Computed values

According to LDA (VWN), HfCu5Al4 (P4/mmm) has a density of states within about 0.2 eV of the Fermi level of 0.365 states/eV per atom. At the PBEsol level, tetragonal MnFeAl2 (P4/mmm, No. 123) (-1% isotropic strain within the (100) plane) shows a density of states within about 0.2 eV of the Fermi level of 0.809 states/eV per atom, a mean Fermi velocity of 2.631 10⁵ m/s, a spin polarisation near the Fermi level of -58.93 %, a largest spin moment on one atom of 2.150 μB, an energy relative to the unstrained cell of 2.161 meV/atom and a mean in-plane stress, positive in tension of -2.954 GPa. According to WC, hexagonal BaSi2 (P6/mmm, No. 191) has a density of states within about 0.2 eV of the Fermi level of 0.585 states/eV per atom and a mean Fermi velocity of 5.667 10⁵ m/s. At the PBEsol+U level, tetragonal CeTeCl (P4/nmm, No. 129) shows a density of states within about 0.2 eV of the Fermi level of 1.748 states/eV per atom, a spin polarisation near the Fermi level of 99.68 % and a largest spin moment on one atom of 0.989 μB. At the r2SCAN level, MnFe2Co3 (P4/mmm) shows a density of states within about 0.2 eV of the Fermi level of 0.185 states/eV per atom, a spin polarisation near the Fermi level of 56.90 % and a largest spin moment on one atom of 3.384 μB. According to optB86b-vdW, hexagonal V3N (P6_322, No. 182) has a density of states within about 0.2 eV of the Fermi level of 1.169 states/eV per atom. At the optB88-vdW level, tetragonal TaMoIr2 (I-4m2, No. 119) (cell parameters taken from TaFeIr2) shows a density of states within about 0.2 eV of the Fermi level of 0.827 states/eV per atom and a mean Fermi velocity of 4.274 10⁵ m/s. According to HISS, cubic YAg5 (F-43m, No. 216) has a density of states within about 0.2 eV of the Fermi level of 0.471 states/eV per atom. According to HSE06, B19 TiAu (Pmma) has a density of states within about 0.2 eV of the Fermi level of 0.509 states/eV per atom, a spin polarisation near the Fermi level of -18.80 % and a largest spin moment on one atom of 1.112 μB. Experiment gives it an ordered moment of 0.15 μB (orthorhombic Pmma, for Ti, neutron diffraction). At the PBEsol level, Cu2SnS3 (Imm2) (-1% biaxial strain in the (001) plane) shows a density of states within about 0.2 eV of the Fermi level of 0.063 states/eV per atom, an energy relative to the unstrained cell of 1.030 meV/atom and a mean in-plane stress, positive in tension of -0.848 GPa. At the TASK level, cubic HgLaScCd (F-43m, No. 216) shows a density of states within about 0.2 eV of the Fermi level of 0.827 states/eV per atom and a mean Fermi velocity of 3.647 10⁵ m/s. According to WC, orthorhombic CuNi3Al4 (Cmmm, No. 65) has a density of states within about 0.2 eV of the Fermi level of 0.319 states/eV per atom. At the LDA level, rhombohedral Cu2HgO3 (R-3m, No. 166) shows a density of states within about 0.2 eV of the Fermi level of 0.670 states/eV per atom. According to rev-vdW-DF2, trigonal ZrMo3CN3 (P3m1, No. 156) (cell parameters taken from TiMo3CN3) has a density of states within about 0.2 eV of the Fermi level of 0.371 states/eV per atom. According to r2SCAN, TaVNi6 (Cmmm) has a density of states within about 0.2 eV of the Fermi level of 0.525 states/eV per atom. At the HSE12 level, cubic Cd7Sn (Fm-3m, No. 225) (cell parameters taken from Ag7Sn) shows a density of states within about 0.2 eV of the Fermi level of 0.268 states/eV per atom. According to PBEsol, cubic TiFeCoSi (F-43m, No. 216) (+1.5% (001) biaxial strain, out-of-plane dimension fixed) has a density of states within about 0.2 eV of the Fermi level of 0.502 states/eV per atom, a mean Fermi velocity of 2.179 10⁵ m/s, a spin polarisation near the Fermi level of 96.54 %, a largest spin moment on one atom of 0.600 μB, an energy relative to the unstrained cell of 7.967 meV/atom and a mean in-plane stress, positive in tension of 7.213 GPa. According to LDA, monoclinic TaWSe3S (Pm, No. 6) (+0.75% isotropic strain within the (001) plane) has a density of states within about 0.2 eV of the Fermi level of 0.499 states/eV per atom. At the HSE06+D3(BJ) level, monoclinic HfZrSe2Te2 (Cm, No. 8) (-1.5% isotropic strain within the (100) plane) shows a density of states within about 0.2 eV of the Fermi level of 0.131 states/eV per atom, an energy relative to the unstrained cell of 3.836 meV/atom and a mean in-plane stress, positive in tension of -1.559 GPa. According to PBEsol, Pd3Zn (Pm-3m) (+0.75% biaxial strain in the (001) plane) has a density of states within about 0.2 eV of the Fermi level of 1.022 states/eV per atom, a mean Fermi velocity of 3.606 10⁵ m/s, an energy relative to the unstrained cell of 0.586 meV/atom and a mean in-plane stress, positive in tension of 0.781 GPa. At the PBEsol level, orthorhombic B3AlP3As (Amm2, No. 38) shows a density of states within about 0.2 eV of the Fermi level of 0.058 states/eV per atom, a shear modulus (Hill average) of 83.39 GPa, a Young's modulus (Hill average) of 204.5 GPa, a Poisson's ratio (Hill average) of 0.226, a Vickers hardness (empirical estimate) of 12.59 GPa and a longitudinal speed of sound in a polycrystal of 8.423 km/s. At the r2SCAN level, trigonal ZrNbCGa (P-3m1, No. 164) shows a density of states within about 0.2 eV of the Fermi level of 0.289 states/eV per atom. According to PBEsol, Ba2TaSnO6 (P4/mmm) (-0.75% uniaxial strain along [110]) has a density of states within about 0.2 eV of the Fermi level of 0.109 states/eV per atom, an energy relative to the unstrained cell of 0.528 meV/atom and a uniaxial stress, positive in tension of -1.571 GPa. At the PBEsol+D3(BJ)+SOC level, tetragonal CaCu2AlS4 (I-42m, No. 121) (remark: doubtful: the average over energy may be far from the value at the Fermi level itself, and can even change the other way) shows a density of states within about 0.2 eV of the Fermi level of 0.391 states/eV per atom. According to HSE06, tetragonal Ti4NiCu (P4/mmm, No. 123) has a density of states within about 0.2 eV of the Fermi level of 0.484 states/eV per atom. At the PBEsol level, orthorhombic TaNbSiGe (Pmm2, No. 25) shows a density of states within about 0.2 eV of the Fermi level of 0.400 states/eV per atom, a mean Fermi velocity of 6.429 10⁵ m/s, a shear modulus (Hill average) of 55.04 GPa, a Young's modulus (Hill average) of 149.8 GPa, a Drude plasma energy (mean over directions) of 5.709 eV and a resistivity times mean free path, ρλ (mean over directions) of 11.46 10⁻¹⁶ Ω m². At the r2SCAN+D3(BJ) level, tetragonal Cu4As (I4/m, No. 87) shows a density of states within about 0.2 eV of the Fermi level of 0.282 states/eV per atom. According to LDA, tetragonal YbNi2Si2 (I4/mmm, No. 139) has a density of states within about 0.2 eV of the Fermi level of 0.577 states/eV per atom. According to TM, monoclinic Zr2NbC2 (C2/c, No. 15) has a density of states within about 0.2 eV of the Fermi level of 0.431 states/eV per atom. According to LDA, RhAs (P63/mmc) (on the lattice of RhSb) has a density of states within about 0.2 eV of the Fermi level of 0.718 states/eV per atom and a mean Fermi velocity of 5.344 10⁵ m/s. At the r2SCAN-L level, tetragonal Ru5Ni (P4/mmm, No. 123) shows a density of states within about 0.2 eV of the Fermi level of 1.275 states/eV per atom. At the HSE06 level, tetragonal BaInGa3 (I-4m2, No. 119) (+3% (001) biaxial strain, out-of-plane dimension fixed) shows a density of states within about 0.2 eV of the Fermi level of 0.251 states/eV per atom, an energy relative to the unstrained cell of 13.16 meV/atom and a mean in-plane stress, positive in tension of 2.752 GPa.